{"compound": "LiCa2RuO6", "space_group": "I4/m", "method": "SevenNet-0 (machine-learned potential)", "V/N [Å³/atom]": 11.4}
{"compound": "Sr4Ni3PdIn4", "space_group": "Pm", "system": "-1% biaxial strain in the (010) plane", "method": "DFT (PBEsol)", "remark": "doubtful", "E_strained − E_unstrained [meV per atom]": 1.301}
{"compound": "orthorhombic sodium silver fluoride (NaAgF2)", "space_group": "Pmma", "method": "r2SCAN meta-GGA", "E_form [eV per atom]": -2.02}
{"compound": "C4H4N8", "space_group": "P21/c", "experiment": "volume 10.39 Å³/atom (93 K, diffraction)", "method": "rVV10", "V/N [Å³/atom]": 10.1}
{"compound": "monoclinic lanthanum tantalum niobium oxide (La2TaNbO8)", "space_group": "C2", "system": "(100) biaxial strain, ε = +1.6%", "method": "HSE06 hybrid DFT", "remark": "doubtful", "hole conductivity effective mass (directional harmonic mean) [m0]": 1.665}
{"compound": "In3Ga3PSb5", "space_group": "Pm", "system": "+1.6% uniaxial strain along [001]", "method": "DFT (PBEsol)", "E_strained − E_unstrained [meV per atom]": 1.971, "σ_uniaxial (tensile > 0) [GPa]": 1.353}
{"compound": "tetragonal intermetallic InMn2Rh3", "space_group": "P4/mmm", "system": "-1.6% [001] uniaxial strain", "method": "DFT (PBEsol)", "V/N [Å³/atom]": 14.2}
{"compound": "tetragonal Ce2HfN2S2", "space_group": "I4/mmm", "method": "HSE06 hybrid DFT", "net magnetic moment μ [Bohr magnetons per atom]": 0.29}
{"compound": "tetragonal Pb5S2SeTe2", "space_group": "I4mm", "system": "(110) biaxial strain, ε = +0.8%", "method": "LAK", "me* [m0]": 1.13}
{"compound": "hexagonal intermetallic BaMgGa4", "space_group": "P6/mmm", "method": "DFT-LDA", "remark": "doubtful: it includes the strain energy of another functional's geometry", "E_form [eV per atom]": -0.36}
{"compound": "tetragonal ordered In0.6Ga0.4As", "space_group": "I-4m2", "method": "HSE06 hybrid DFT", "remark": "doubtful: it includes the strain energy of another functional's geometry", "E_form [eV per atom]": -0.39}
{"compound": "tetragonal intermetallic CoNiCu", "space_group": "I4mm", "method": "r2SCAN meta-GGA", "E_form [eV per atom]": 0.07}
{"compound": "trigonal intermetallic Mg3Pd4Pb2", "space_group": "P-3m1", "method": "MACE-MPA-0 (machine-learned potential)", "remark": "without LO-TO splitting", "ω_max(Γ) [cm^-1]": 238}
{"compound": "TiSn2S6", "space_group": "R-3", "method": "rev-vdW-DF2", "V/N [Å³/atom]": 21.8}
{"compound": "orthorhombic SbNbO4", "space_group": "Cmc21", "experiment": "SbNbO4 (Pna21): volume 13.47 Å³/atom (diffraction)", "method": "HSE06 hybrid DFT", "V/N [Å³/atom]": 13.9}
{"compound": "tetragonal intermetallic MgLaAgSn2", "space_group": "I-4m2", "method": "PET-MAD-S 1.6 (machine-learned potential)", "remark": "without LO-TO splitting", "ω_max(Γ) [cm^-1]": 244}